Calculated properties

Bi2In2Sr [P63/mmc] / r2SCAN+rVV10 / density: 6.86 g/cm³ / energy above competing phases: -16 meV/atom / cohesive energy: 2.93 eV/atom / states at Fermi level: 0.03 per eV per atom
LiPSn [P63mc] / DFT (r2SCAN) / formation energy: -0.32 eV per atom
CGa2NTi4 [P-3m1] / DFT (r2SCAN) / magnetic moment: 0.00 μB per atom
Al3FeHf2 [R-3m] / DFT (r2SCAN) / volume: 16.5 Å³ per atom
Ba5I5Sn [C2/m], (001) slab / DFT (r2SCAN) / work function: 2.41 eV
T1-Mo5Si3, (101) slab / DFT (r2SCAN) / work function: 4.43 eV
B1 CaTe, (100) slab / r2SCAN+rVV10 / ionization energy: 4.87 eV
CuPtF6 [P-1] / DFT (r2SCAN) / bulk modulus: 45 GPa
WS2 [P63/mmc] / a thermal average over PBEsol's bands (fitted to HSE06's) / holes' conductivity mass on HSE06's bands: 0.547 mₑ
MgCuSn [F-43m] / r2SCAN, from the optical spectrum / plasma energy of the free electrons: 7.11 eV
CNY4 [Imma] / DFT (r2SCAN) / magnetic moment: 0.00 μB per atom
Ga2GeMgN4 [I-42m] / a fit to the RPA's screening (on r2SCAN's bands) / inverse range of the screening: 1.40 Å⁻¹
Al3CuSc3Si2 [P-62m] / DFT (r2SCAN) / phonon-limited resistivity at 300 K along the best direction in r2SCAN, with any correction for spin-orbit coupling: 24.52 μΩ cm
BiGa2Se4 [P4/nnc], temperature: 300, grain: 20, mass of: Se, mass: 127.6 / Boltzmann equation in r2SCAN+rVV10, with Se's mass set to 127.6 / mean lattice thermal conductivity at 300 K by the Boltzmann equation in r2SCAN, with one element's mass changed: 2.66 W/(m K) / lattice thermal conductivity in its best direction at 300 K by the Boltzmann equation in r2SCAN, with one element's mass changed: 4.10 W/(m K) / lattice thermal conductivity in its worst direction at 300 K by the Boltzmann equation in r2SCAN, with one element's mass changed: 1.94 W/(m K) / ratio of the best direction's lattice thermal conductivity to the worst's at 300 K by the Boltzmann equation in r2SCAN, with one element's mass changed: 2.11 / mean lattice thermal conductivity with one isotope of each element at 300 K by the Boltzmann equation in r2SCAN, with one element's mass changed: 2.74 W/(m K) / mean width of the phonons, as a share of their frequency, at 300 K by the Boltzmann equation in r2SCAN, with one element's mass changed: 1.07 %
F5RbTh [P21/c] / PBE0 / calculated band gap: 9.85 eV
Hf2N4Sc3 [C2/m] / DFT (r2SCAN) / magnetic moment: 0.00 μB per atom
cubic BaSnO3 [Pm-3m] / r2SCAN0 / electronic permittivity: 3.85 / lowest optical vibration at Γ: 138 cm⁻¹ / highest vibration at Γ, with the longitudinal shift: 743 cm⁻¹; vs experiment: electronic permittivity = 3.3 (single crystal, 298 K, flux-grown)
Be4CdTe5 [I-4], temperature: 300, mass of: Cd, mass: 24.3 / Boltzmann equation in r2SCAN+rVV10, with Cd's mass set to 24.3 / mean lattice thermal conductivity at 300 K by the Boltzmann equation in r2SCAN, with one element's mass changed: 22.62 W/(m K) / lattice thermal conductivity in its best direction at 300 K by the Boltzmann equation in r2SCAN, with one element's mass changed: 22.78 W/(m K) / lattice thermal conductivity in its worst direction at 300 K by the Boltzmann equation in r2SCAN, with one element's mass changed: 22.29 W/(m K) / ratio of the best direction's lattice thermal conductivity to the worst's at 300 K by the Boltzmann equation in r2SCAN, with one element's mass changed: 1.02 / mean lattice thermal conductivity with one isotope of each element at 300 K by the Boltzmann equation in r2SCAN, with one element's mass changed: 29.02 W/(m K) / mean width of the phonons, as a share of their frequency, at 300 K by the Boltzmann equation in r2SCAN, with one element's mass changed: 0.47 %
AlGaN2 [P3m1] / DD-RSH-CAM with spin-orbit coupling / calculated band gap: 4.86 eV
AlBiCl4Te [I-4] / Boltzmann equation in r2SCAN / mean width of the phonons, as a share of their frequency, at 300 K by the Boltzmann equation in r2SCAN: 12.11 %
BaIn3Sn2 [C2/m] / r2SCAN+rVV10, with independent particles / film's extinction coefficient k at 193 nm: 1.88 / film's refractive index n at 193 nm: 0.45
ZrGeO4 [Cmmm] / DFT (r2SCAN) / volume: 11.1 Å³ per atom; vs experiment: ZrGeO4 (I41/a): volume = 10.41 Å³/atom (diffraction)
AgInMg2Se4 [Cm], temperature: 300 / Boltzmann equation in the hybrid HSE06 / mean lattice thermal conductivity at 300 K by the Boltzmann equation in HSE06: 1.74 W/(m K) / lattice thermal conductivity in its worst direction at 300 K by the Boltzmann equation in HSE06: 1.43 W/(m K) / ratio of the best direction's lattice thermal conductivity to the worst's at 300 K by the Boltzmann equation in HSE06: 1.52 / mean width of the phonons, as a share of their frequency, at 300 K by the Boltzmann equation in HSE06: 3.17 % / share of the lattice thermal conductivity that is tunnelling between modes at 300 K by the Boltzmann equation in HSE06: 5.48 %
BiCa2F [P21/c] / G₀W₀@r2SCAN (with r2SCAN's spin-orbit coupling added) / calculated least direct gap by G0W0 with spin-orbit coupling: 1.56 eV / calculated excess of the least direct gap over the band gap by G0W0 with spin-orbit coupling: 0.00 eV